With HSE06, we obtain for NaYbP2S6 in P-1, #2 a calculated band gap of 1.6 eV.
Calculations on rock-salt VN with LAK yield a calculated band gap of 0.0 eV. As measured, it has a band gap of 0 eV (NaCl type, a metal, no gap).
Calculations on VMoO5 in P4/n, #85 (geometry from r2SCAN+U with rVV10 dispersion) with PBE0 yield a calculated band gap of 3.9 eV. When it is measured, the optical gap is 0.9 eV (direct allowed extrapolation, lower of two edges, photoacoustic spectroscopy).
Calculations on Bi7O5F11 in C2, #5 (using the r²SCAN-relaxed structure) with G0W0 from HSE06 yield a calculated band gap of 6.4 eV. Measurements on it find a band gap of 4.05 eV (UV-vis diffuse reflectance).
With HSE06+D3, we obtain for CdSb in Pbca, #61 a calculated band gap of 0.6 eV. When it is measured, the band gap is 0.45 eV (298 K).
With HSEsol, we obtain for Mn3O4 in I41/amd a calculated band gap of 2.9 eV.
Calculations on Th3P4-type La3Te4 with B3LYP yield a calculated band gap of 0.0 eV.
With HSE06+D3, we obtain for LaPdBi in F-43m, #216 a calculated band gap of 0.5 eV. In the lab, it shows a band gap of 0.05 eV (polycrystal, thermal activation of resistivity above room temperature).
With LDA, we obtain for In2BP3O12 in P63/m, #176 a calculated band gap of 4.3 eV.
With PBE0, we obtain for spinel ZnGa2O4 in Fd-3m a calculated band gap of 5.1 eV.
With CAM-B3LYP, we obtain for Tl4PbTe3 in I4/mcm, #140 (at the r2SCAN+rVV10 geometry) a calculated band gap of 2.5 eV. In the lab, Tl4PbTe3 (I4/mcm) shows a band gap of 0.19 eV (tetragonal, single crystal, ellipsometry / UV-vis diffuse reflectance).
Calculations on Cs2HgCl4 in Pnma, #62 with r²SCAN0 yield a calculated band gap of 5.4 eV.
With r²SCAN0, we obtain for Cd4As2I3 in Pa-3, #205 (at the r2SCAN+rVV10 geometry) a calculated band gap of 3.1 eV.
With an optimally tuned hybrid with spin-orbit coupling, we obtain for perovskite BaZrS3 in Pnma, #62 (at the r2SCAN+rVV10 geometry) a calculated band gap of 2.0 eV. Experimentally, it has a band gap of 1.81 eV (distorted perovskite, ceramic, 300 K, photoluminescence).
Calculations on Ca3Al2Si3O12 garnet with LDA yield a calculated band gap of 5.3 eV.
Calculations on CoPS3 in C2/m, #12 with B3LYP (remark: it relaxed far from the starting structure) yield a calculated band gap of 3.0 eV.
With evGW0, we obtain for Li2In2GeS6 in Cc (on the r2SCAN structure) a calculated band gap of 4.0 eV. In the lab, Li2In2GeS6 (Cc) shows a band gap of 3.45 eV (powder).
Calculations on K2Cd(CN)4 in Fd-3m, #227 with B3LYP yield a calculated band gap of 8.1 eV.
With r²SCANh, we obtain for bixbyite-type Tl2O3 a calculated band gap of 0.2 eV. When it is measured, the band gap is 1.4 eV (degenerate n-type).
Calculations on Cs3Sb2I9 in P-3m1, #164 (at the r2SCAN+rVV10 geometry) with CAM-B3LYP yield a calculated band gap of 4.0 eV. Measurements on Cs3Sb2I9 (P-3m1) find a band gap of 2.05 eV (layered perovskite).
With HSEsol, we obtain for triclinic Ag2Mo2O7 a calculated band gap of 3.1 eV. In the lab, it shows a band gap of 2.63 eV (diffuse reflectance).
Calculations on Cs2CuNbSe4 in Fddd, #70 with BEEF-vdW yield a calculated band gap of 1.7 eV.
Calculations on CdO in Fm-3m with HSE06 yield a calculated band gap of 0.9 eV. Experimentally, it has an optical gap of 2.5 eV.
With r²SCAN0, we obtain for half-Heusler TiPtSn a calculated band gap of 2.1 eV.